First-principles data

- Ge5Si7C4 (space group Pm), +2% uniaxial strain along [001]: MACE-MPA-0 (machine-learned potential) volume 15.7 Å³/atom
- CoPSe (space group P213): r2SCAN bulk modulus 145 GPa
- Ga3Mn5 (space group I4/mcm): r2SCAN density 6.748 g/cm³, mean distance to the nearest neighbour 2.534 Å, lattice constant a 6.795 Å, lattice constant c 10.32 Å, mean distance from the Ga site to its first shell of neighbours 2.691 Å
- Co3Sr (space group R-3m): HSE06 calculated band gap 0.00 eV
- C2H6Zn (space group P21/c), at 3 GPa: r2SCAN+rVV10 volume 7.7 Å³/atom; vs lab value: C2H6Zn (P21/c) at ambient pressure: volume 10.61 Å³/atom (150 K, diffraction)
- CdLi2S2Se2Si (space group Cc), (001)-plane biaxial strain: +1.5%, cell clamped out of plane: r2SCAN mean distance to the nearest neighbour 2.310 Å, shortest distance from Li to its first shell of neighbours 2.413 Å, longest distance from Li to its first shell of neighbours 2.596 Å
- Mg4AlGaO7 (space group P63/mmc): PBEsol formation energy -2.58 eV/atom
- Ag7Co (space group I4/mmm): r2SCAN (remark: doubtful) density of states within about 0.4 eV of the Fermi level 0.318 states/eV per atom
- Al3Pd2Y (space group P6/mmm): r2SCAN formation energy -0.91 eV/atom
- BiInTe3 (space group R3m): optB86b-vdW (remark: doubtful: it includes the strain energy of another functional's geometry) formation energy -0.22 eV/atom
- B2CaLaNi6Pt2 (space group P6/mmm): PBEsol volume 13.2 Å³/atom
- Mo2SeTe7W2 (space group Cm), (100) biaxial strain, ε = +2%: PBEsol+DMFT largest lasting moment of a d shell in the paramagnet 0.000 μB, largest instantaneous moment of a d shell 1.789 μB